Calculated properties

r²SCAN+rVV10 gives Na$_{2}$In$_{2}$GeSe$_{6}$ [Cc] (remark: without LO-TO splitting) a highest phonon wavenumber at q = 0 (without LO–TO splitting) of 301 cm-1.

r²SCANh gives Li2SnSiS4 [Cm] (remark: without LO-TO splitting) a highest phonon wavenumber at q = 0 (without LO–TO splitting) of 518 cm-1.

r²SCANh gives Ba7Mo4O19 [C2/m] (remark: without LO-TO splitting) a highest phonon wavenumber at q = 0 (without LO–TO splitting) of 846 cm-1.

HSE06 predicts that Ag$_{3}$SbO$_{4}$ [P4$_{1}$22] (remark: without LO-TO splitting) has a highest phonon wavenumber at q = 0 (without LO–TO splitting) of 653 cm-1.

r²SCANh predicts that α-LaB$_{3}$O$_{6}$ (remark: without LO-TO splitting) has a highest phonon wavenumber at q = 0 (without LO–TO splitting) of 1435 cm-1.

PBE0 gives RaLu$_{2}$O$_{4}$ [Cmcm] (remark: without LO-TO splitting) a highest phonon wavenumber at q = 0 (without LO–TO splitting) of 585 cm-1.

r2SCAN gives wurtzite-stannite Cu$_{2}$CdGeS$_{4}$ (remark: without LO-TO splitting) a highest phonon wavenumber at q = 0 (without LO–TO splitting) of 387 cm-1. In the lab, it shows a highest zone-centre phonon of 388 cm⁻¹ (powder, 295 K, micro-Raman).

r²SCANh predicts that B-Nb$_{2}$O$_{5}$ (remark: without LO-TO splitting) has a highest phonon wavenumber at q = 0 (without LO–TO splitting) of 956 cm-1. In the lab, it shows a highest zone-centre phonon of 935 cm⁻¹ (B, 298 K).

HSE06 predicts that KNaTiO3 [C2/c] (remark: without LO-TO splitting) has a highest phonon wavenumber at q = 0 (without LO–TO splitting) of 820 cm-1.

r²SCAN+U gives CrP$_{3}$O$_{9}$ [Cc] (remark: without LO-TO splitting) a highest phonon wavenumber at q = 0 (without LO–TO splitting) of 1335 cm-1.

r²SCAN+U predicts that Fe$_{6}$Ti$_{4}$O$_{15}$ [P$\bar{1}$] (remark: without LO-TO splitting) has a highest phonon wavenumber at q = 0 (without LO–TO splitting) of 724 cm-1.

HSE06 predicts that AgZnGaS$_{3}$ [Cm] (remark: without LO-TO splitting) has a highest phonon wavenumber at q = 0 (without LO–TO splitting) of 388 cm-1.

r²SCANh gives thortveitite-type In2Ge2O7 [C2/m] (remark: without LO-TO splitting) a highest phonon wavenumber at q = 0 (without LO–TO splitting) of 1040 cm-1.

r²SCAN0 gives K$_{3}$Sc(BO$_{3}$)$_{2}$ [P$\bar{3}$m1] (remark: without LO-TO splitting) a highest phonon wavenumber at q = 0 (without LO–TO splitting) of 1238 cm-1.

HSE06 gives periclase (MgO) (remark: without LO-TO splitting) a highest phonon wavenumber at q = 0 (without LO–TO splitting) of 393 cm-1. In experiments on it, the highest zone-centre phonon is 401 cm⁻¹ (rocksalt, powder, IR absorption).

r2SCAN gives Li$_{2}$HgSiO$_{4}$ [I$\bar{4}$2m] (remark: without LO-TO splitting) a highest phonon wavenumber at q = 0 (without LO–TO splitting) of 878 cm-1.

r²SCAN+U predicts that Li$_{5}$Fe$_{3}$Sb$_{2}$O$_{10}$ [P1] (remark: without LO-TO splitting) has a highest phonon wavenumber at q = 0 (without LO–TO splitting) of 669 cm-1.

r2SCAN predicts that LaBiO3 [R3c] (remark: without LO-TO splitting) has a highest phonon wavenumber at q = 0 (without LO–TO splitting) of 546 cm-1.

r²SCAN+rVV10 predicts that In$_{2}$GeS [I$\bar{4}$2d] (remark: without LO-TO splitting) has a highest phonon wavenumber at q = 0 (without LO–TO splitting) of 251 cm-1.

PBE0 gives tetragonal BaO2 [I4/mmm] (remark: without LO-TO splitting) a highest phonon wavenumber at q = 0 (without LO–TO splitting) of 962 cm-1. When BaO2 (I4/mmm) is measured, the highest zone-centre phonon is 843 cm⁻¹ (powder, Raman).

PBE0 predicts that PbMgF$_{4}$ [Cmc2$_{1}$] (remark: without LO-TO splitting) has a highest phonon wavenumber at q = 0 (without LO–TO splitting) of 506 cm-1.

r2SCAN predicts that SrSc$_{2}$O$_{4}$ [Cmcm] (remark: without LO-TO splitting) has a highest phonon wavenumber at q = 0 (without LO–TO splitting) of 667 cm-1.

r²SCANh gives Bi$_{3}$InO$_{6}$ [Cmc2$_{1}$] (remark: without LO-TO splitting) a highest phonon wavenumber at q = 0 (without LO–TO splitting) of 594 cm-1.

r²SCAN0 predicts that cristobalite-like BPO$_{4}$ (remark: without LO-TO splitting) has a highest phonon wavenumber at q = 0 (without LO–TO splitting) of 1175 cm-1.

HSE06 gives KLa$_{2}$NbO$_{6}$ [C2/m] (remark: without LO-TO splitting) a highest phonon wavenumber at q = 0 (without LO–TO splitting) of 811 cm-1.

HSE06 gives LaCu$_{3}$Se$_{3}$ [P$\bar{3}$1m] (remark: without LO-TO splitting) a highest phonon wavenumber at q = 0 (without LO–TO splitting) of 196 cm-1.

r²SCANh predicts that Cu$_{2}$CdSiSe$_{4}$ [I$\bar{4}$2m] (remark: without LO-TO splitting) has a highest phonon wavenumber at q = 0 (without LO–TO splitting) of 419 cm-1.

r2SCAN predicts that high-temperature Ru$_{2}$Ge$_{3}$ (remark: without LO-TO splitting) has a highest phonon wavenumber at q = 0 (without LO–TO splitting) of 323 cm-1.

HSE06 predicts that SrIn$_{2}$P$_{2}$ [P6$_{3}$/mmc] (remark: without LO-TO splitting) has a highest phonon wavenumber at q = 0 (without LO–TO splitting) of 287 cm-1.

r2SCAN gives zinc-blende MgSe [F-43m] (remark: without LO-TO splitting) a highest phonon wavenumber at q = 0 (without LO–TO splitting) of 274 cm-1.

r²SCANh predicts that BaTe3 [P-421m] (remark: without LO-TO splitting) has a highest phonon wavenumber at q = 0 (without LO–TO splitting) of 176 cm-1.

r²SCANh predicts that ZnSc$_{2}$O$_{4}$ spinel (remark: without LO-TO splitting) has a highest phonon wavenumber at q = 0 (without LO–TO splitting) of 643 cm-1.